{"formula": "Hf3Co", "sg": "Cmcm", "xc": "r²SCAN", "shear modulus [GPa]": 40, "Young's modulus (Y) [GPa]": 108}
{"formula": "Li2Cd3GeTe3Se2S", "sg": "P1", "case": "bands: hse06, direction: fastest, kelvin: 300, field: 100, length: 50, deformation: 0.5", "xc": "ensemble Monte Carlo (on r2SCAN's valleys corrected by HSE06, with an input set by hand)", "remark": "with an input chosen by hand", "average electron velocity over the first 50 nm at 100 kV/cm [10⁷ cm/s]": 1.46, "Monte Carlo electron mobility along the field [cm²/(V s)]": 210}
{"formula": "MgNiSn", "sg": "F-43m", "xc": "r2SCAN+rVV10", "mean atomic volume [A^3/atom]": 18.4}
{"formula": "LiZr2RhIrCuSn2", "sg": "P-4m2", "xc": "r2SCAN+rVV10", "shear modulus [GPa]": 55, "Young's modulus (Y) [GPa]": 149}
{"formula": "perovskite strontium molybdate(IV)", "sg": "Pm-3m", "xc": "r²SCAN", "D_calc [g cm⁻³]": 6.07, "energy relative to the most stable decomposition products [meV atom⁻¹]": -9, "cohesive energy Ec [eV per atom]": 5.81, "Fermi-level density of states [per eV per atom]": 0.28, "experiment": "density 6.12 g/cm³ (perovskite, from unit-cell volume)"}
{"formula": "K3Li2Cu3Ti4O12", "sg": "C2/m", "xc": "r2SCAN+U", "shear modulus [GPa]": 50, "Young's modulus (Y) [GPa]": 129}
{"formula": "Zr2Nb5Pb", "sg": "P4/mmm", "xc": "r²SCAN", "mean atomic volume [A^3/atom]": 20.0}
{"formula": "SrPbCu4O4", "sg": "P-1", "xc": "r2SCAN+U", "net magnetization [μ_B/atom]": 0.00}
{"formula": "CdVO3", "sg": "Pnma", "xc": "r2SCAN+U", "net magnetization [μ_B/atom]": 0.20, "experiment": "net moment 0.2 μB/atom (roughly, at 2 K, by SQUID magnetometry, on a polycrystal)"}
{"formula": "ScCo4In(100) surface", "sg": "F-43m", "xc": "r²SCAN", "E_surf [J m-2]": 1.95}
{"formula": "SnBiSb", "sg": "P4/nmm", "xc": "r2SCAN+rVV10", "mean atomic volume [A^3/atom]": 30.3}
{"formula": "Ba2BiAlS5", "sg": "Pnma", "xc": "r²SCAN", "heat of formation [eV per atom]": -1.66}
{"formula": "Pb2S5", "sg": "C2", "xc": "HSE06", "calculated band gap Eg [eV]": 1.82}
{"formula": "ZnAl3ZrN5", "sg": "P63mc", "xc": "HSE06", "BTE-calculated a-axis lattice thermal conductivity κL at room temperature at the HSE06 level [W/mK]": 39.53, "κph,b (300 K, HSE06 BTE) [W/mK]": 39.53, "component of the lattice thermal conductivity tensor along c at room temperature (DFT-HSE06, BTE) [W/mK]": 13.18, "Λ50 at room temperature (phonon BTE, HSE06) [nm]": 41.4, "isotopically pure mean κL at room temperature (HSE06, BTE) [W/mK]": 31.63, "four-phonon scattering rate normalized to the total rate for heat-carrying phonons at room temperature (BTE at the HSE06 level) [%]": 5.2}
{"formula": "lithium tantalate", "sg": "Pnna", "xc": "HSE06", "calculated smallest direct band-gap energy Eg,dir [eV]": 4.72, "bandgap calculated with spin–orbit coupling (SOC) [eV]": 4.72, "experiment": "LiTaO3 (R3c): smallest direct gap 4.9 eV (298 K), band gap 4.7 eV"}
{"formula": "ZnBe2V2O8", "sg": "P-3", "xc": "HSE06", "calculated smallest direct band-gap energy Eg,dir [eV]": 4.89}
{"formula": "Al2SiO5", "sg": "I41/amd", "xc": "r²SCAN", "shear modulus [GPa]": 120, "Young's modulus (Y) [GPa]": 305, "experiment": "Al2SiO5 (sillimanite, Pnma): shear modulus 92.86 GPa (single crystal, 298 K, Hill average from single-crystal elastic constants, Brillouin scattering), Young's modulus 235.9 GPa"}
{"formula": "Mg7Ge2Bi2", "sg": "Fd-3m", "case": "temperature: 300", "xc": "Boltzmann equation in PET-MAD, on a structure that the potential relaxed and DFT didn't", "κC/(κP + κC) at room temperature (phonon BTE, ML potential) [%]": 25.33, "Γ_4ph/Γ_total of heat-carrying modes (300 K, BTE, ML potential) [%]": 6.9, "phonon mean-free-path at a normalised accumulated thermal conductivity of 0.5 at room temperature (Peierls–Boltzmann equation, ML interatomic potential) [nm]": 8.5, "κ_lat (a axis, 300 K, MLIP-BTE) [W/mK]": 1.10, "MLIP-BTE κl ∥ b at room temperature [W/mK]": 1.10, "lattice thermal conductivity along [001] at room temperature obtained by solving the BTE with MLIP force constants [W/mK]": 1.10}
{"formula": "cesium metavanadate", "sg": "Pbcm", "case": "temperature: 300", "xc": "r²SCAN", "largest principal value of the r2SCAN BTE lattice thermal conductivity tensor at room temperature [W/mK]": 1.71, "isotopically pure average lattice thermal conductivity at room temperature (r2SCAN, BTE) [W/mK]": 0.94, "τ_4ph⁻¹/τ_tot⁻¹ for heat-carrying modes (r2SCAN-BTE, T = 300 K) [%]": 33.0, "Λ50 at room temperature (phonon BTE, r2SCAN) [nm]": 2.2, "lattice thermal conductivity κa at room temperature from r2SCAN BTE calculations [W/mK]": 0.46, "κph(300 K) parallel to b from the Peierls–Boltzmann equation at the r²SCAN level [W/mK]": 0.62}
{"formula": "TiAl5", "sg": "P2/m", "case": "spin-orbit: if heavy", "xc": "r2SCAN with the coupling to phonons", "electronic heat capacity coefficient calculated with r2SCAN, after any correction for spin-orbit interaction [mJ/(mol K²)]": 8.23}
{"formula": "NiMn(BO3)2", "sg": "R-3", "case": "start: r²SCAN", "xc": "spin-polarised G₀W₀@r2SCAN (with r2SCAN+U's spin-orbit coupling added)", "spin–orbit-corrected G₀W₀(r²SCAN) bandgap [eV]": 2.91, "exchange splitting of the conduction band edge from G0W0 on top of r2SCAN including spin-orbit coupling [eV]": 0.21, "position of the lowest empty d state relative to the CBM from r²SCAN-based G₀W₀ with spin-orbit coupling [eV]": 0.00}
{"formula": "Zn10PbSn(110) surface", "sg": "I41/amd", "xc": "r²SCAN", "E_surf [J m-2]": 0.44}
{"formula": "Sr2AlIrO6", "sg": "Fm-3m", "xc": "r²SCAN", "shear modulus [GPa]": 101, "Young's modulus (Y) [GPa]": 257}
{"formula": "Gd2Mo2O7", "sg": "I41/a", "xc": "r2SCAN+U", "net magnetization [μ_B/atom]": 1.64, "experiment": "Gd2Mo2O7 (cubic pyrochlore, Fd-3m): saturation moment per atom 1.436 μB (powder, 2.5 K, magnetisation)"}